{"compound": "intermetallic TaTiNb4Mo6", "space_group": "Cmmm", "system": "(1,1) superlattice", "method": "DFT-r2SCAN", "avg. distance from Ta to its 8 NNs [angstrom]": 2.782}
{"compound": "AgHgAlGaO4", "space_group": "P3m1", "system": "1 + 1 superlattice", "method": "DFT-r2SCAN", "heat of formation [eV atom⁻¹]": -1.75}
{"compound": "ZrPd2Zn", "space_group": "P63/mmc", "method": "DFT-r2SCAN", "volume per atom [A^3/atom]": 17.0}
{"compound": "lead bismuth sulfide Pb2Bi2S5", "system": "freestanding sheet", "method": "DFT (LDA)", "IP [eV]": 6.38}
{"compound": "YLuBiO2", "space_group": "Cmmm", "system": "1 + 1 superlattice", "method": "DFT-r2SCAN", "volume per atom [A^3/atom]": 19.7}
{"compound": "ordered Ba0.5Sr0.5Mg3Ag2", "space_group": "Pmma", "system": "(2,2) superlattice", "method": "DFT-PBEsol", "volume per atom [A^3/atom]": 24.0}
{"compound": "intermetallic MgPtAl", "space_group": "P6_3/mmc", "method": "revTPSS", "volume per atom [A^3/atom]": 15.9}
{"compound": "samarium scandium phosphide SmScP2", "space_group": "R-3m", "method": "DFT-PBEsol", "volume per atom [A^3/atom]": 20.7}
{"compound": "ordered Hf0.5Ti0.5Cr2", "space_group": "F-43m", "system": "(1,1) superlattice", "method": "DFT-HSE06", "volume per atom [A^3/atom]": 13.7}
{"compound": "hexagonal gadolinium oxide", "method": "DFT-r2SCAN", "volume per atom [A^3/atom]": 14.2, "lab value": "Gd2O3 (Ia-3): volume = 15.80 Å³/atom (293 K, diffraction)"}
{"compound": "germanium diselenide (GeSe2)", "space_group": "P4_2/nmc", "method": "r2SCAN+D3(BJ)", "strong optical absorption onset E_onset at 10 μm⁻¹ [eV]": 2.774, "spectral reflectance at 589 nm [%]": 25.23, "n(589 nm)": 3.001, "extinction coefficient k at 589 nm": 0.219, "n(193 nm)": 1.881, "extinction coefficient k at 193 nm": 1.749, "lab value": "GeSe2 (phase not stated): refractive index = 2.83 (at 589 nm, middle principal value)"}
{"compound": "intermetallic Cu3Ru3Ir2", "space_group": "P-6m2", "system": "(1,1) superlattice", "method": "DFT-r2SCAN", "density ρ [g/cm3]": 13.80, "mean nearest-neighbor separation [angstrom]": 2.641, "unit-cell edge length a [angstrom]": 5.305, "c-axis lattice parameter [angstrom]": 4.337, "avg. distance from Ru to its 12 NNs [angstrom]": 2.655, "avg. distance from Cu to its 12 NNs [angstrom]": 2.653}
{"compound": "rock-salt vanadium carbide", "space_group": "Fm-3m", "method": "DFT-r2SCAN", "remark": "doubtful", "heat of formation [eV atom⁻¹]": -0.59, "lab value": "formation enthalpy = -24.1 kcal/mol (cubic face-centered)"}
{"compound": "platinum boride Pt2B", "space_group": "P6_3/mmc", "method": "DFT-r2SCAN", "N(E) within ~0.4 eV of E_F [states/eV per atom]": 0.490}
{"compound": "TaRuCoAl", "space_group": "F-43m", "method": "MACE-MPA-0 (machine-learned potential)", "heat of formation [eV atom⁻¹]": -0.55}
{"compound": "ordered NaSr0.5Ca0.5Sb", "space_group": "P-4m2", "system": "(2,2) superlattice", "method": "DFT-HSE06", "density ρ [g/cm3]": 3.276, "mean nearest-neighbor separation [angstrom]": 3.239, "unit-cell edge length a [angstrom]": 5.308, "c-axis lattice parameter [angstrom]": 15.01, "avg. distance from Ca to its 4 NNs [angstrom]": 3.215, "avg. distance from Sr to its 4 NNs [angstrom]": 3.287}
{"compound": "ordered AgIn0.5Ga0.5O2", "space_group": "P2/c", "system": "(2,2) superlattice", "method": "mBEEF", "CBM effective mass [m_0]": 0.32}
{"compound": "vanadium molybdenum boride VMoB3", "space_group": "C2/m", "system": "(2,2) superlattice", "method": "SOGGA", "N(E) within ~0.4 eV of E_F [states/eV per atom]": 0.383}
{"compound": "Mo", "space_group": "Im-3m", "method": "WC", "N(E) within ~0.4 eV of E_F [states/eV per atom]": 0.673, "Hill-averaged shear modulus G_H [GPa]": 126.7, "VRH-averaged elastic modulus E [GPa]": 330.6, "elastic tensor component C11 [GPa]": 493.6, "elastic tensor component C12 [GPa]": 176.0, "elastic tensor component C44 [GPa]": 108.9, "lab value": "shear modulus = 120 GPa (polycrystal, arc-cast), Young's modulus = 324 GPa (bcc, 298 K), C11 = 460 GPa (bcc, single crystal, 298 K), C12 = 176 GPa (single crystal, 293 K, ultrasonic), C44 = 109.2 GPa (bcc, 298 K)"}
{"compound": "intermetallic BaSrHgSn", "space_group": "P4/mmm", "system": "(1,1) superlattice", "method": "DFT-PBEsol", "heat of formation [eV atom⁻¹]": -0.62}
{"compound": "ordered CuAl0.5Ga0.5O2", "space_group": "P-6m2", "system": "(2,2) superlattice", "method": "DFT-HSE06", "calculated band-gap energy [eV]": 2.77, "lab value": "CuAl0.5Ga0.5O2 (alloy, R-3m): band gap = 2.84 eV (optical absorption)"}
{"compound": "titanium vanadium boride TiVB2", "space_group": "Amm2", "system": "(1,1) superlattice", "method": "DFT-r2SCAN", "density ρ [g/cm3]": 5.123, "mean nearest-neighbor separation [angstrom]": 2.041, "unit-cell edge length a [angstrom]": 3.001, "b [angstrom]": 3.137, "c-axis lattice parameter [angstrom]": 8.294, "avg. distance from V to its 7 NNs [angstrom]": 2.305}
{"compound": "ordered ZnSn0.5Ge0.5As2", "space_group": "Pc", "system": "(2,2) superlattice", "method": "DFT-r2SCAN", "remark": "doubtful: the gap is so narrow that the bands may be inverted", "reciprocal of the direction-averaged inverse hole effective mass [m_0]": 0.069}
{"compound": "ordered RbZnAs0.5P0.5", "space_group": "P-3m1", "system": "(2,2) superlattice", "method": "DFT-PBEsol", "heat of formation [eV atom⁻¹]": -0.41}